First-principles data

crystal	symmetry	system	method	magnetic moment per atom [μB per atom]	expt.
orthorhombic Fe5Ni3	C222	-1% (001) biaxial strain	PBEsol	1.8	unstrained Fe0.625Ni0.375 (alloy): saturation moment per atom = 1.914 μB (2 K, mean moment, mainly fcc)
monoclinic LuFe2O4	C2/m	-1% (001) biaxial strain	PBE	0.0	unstrained LuFe2O4 (R-3m): net moment = 0.414 μB/atom (a saturated moment, from the magnetisation)
rhombohedral Ni4B6O15	R3	-	PBE+U	0.2	-
rhombohedral W3Co8Al	R3m	-	r2SCAN	1.1	-
cubic CuCr2Se4	Fd-3m	-	SCAN	0.8	saturation moment per atom = 0.7157 μB (single crystal, magnetization)
trigonal WVSeTe3	P3m1	-	rev-vdW-DF2	0.1	-
tetragonal SrCr2As2	I4/mmm	+3.6% uniaxial strain parallel to [001]	PBE	0.0	-
rhombohedral Co5Pd	R32	-	BLYP	1.4	-